When 1T-HfSe2 is calculated with DFT (LDA) (remark: doubtful: the gap is so narrow that the bands may be crossed or inverted), the calculated smallest direct gap is 1.203 eV. In the lab, it shows a smallest direct gap of 2.02 eV (1T, reflectivity).

We ran DFT-PBE on Sn3Ge3N8 [C2] (+1% uniaxial strain along [100], other dimensions held) and found that its calculated VBM–CBM gap is 0.36 eV.

We ran r²SCAN+rVV10 on In2Ga3NAs4 [R3m] and found that its calculated VBM–CBM gap is 0.00 eV.

We ran DFT-PBEsol on ordered Y3Sc0.5Ga0.5N4 [C2/m] (remark: doubtful: the gap is so narrow that the bands may be inverted) and found that its CBM effective mass is 0.19 m0.

When MoRe3S4Te4 [R3m] is calculated with DFT-r2SCAN (remark: doubtful), the mean density of states in a window of roughly ±0.4 eV centred on EF is 0.248 states/eV per atom.

When WMoSe4 [Pmmn] (-3% uniaxial strain along [001]) is calculated with PBE+D3(BJ) (remark: without LO-TO splitting), the highest Γ-point phonon frequency is 342 1/cm.

We ran DFT-PBEsol on Mg3HgSTe3 [Pmm2] (+1% uniaxial strain along [100], other dimensions held) and found that its CBM effective mass is 0.15 m0.

When Fe2PtNi2 [Cm] is calculated with MACE-MPA-0 (machine-learned potential), the bulk modulus is 187 GPa.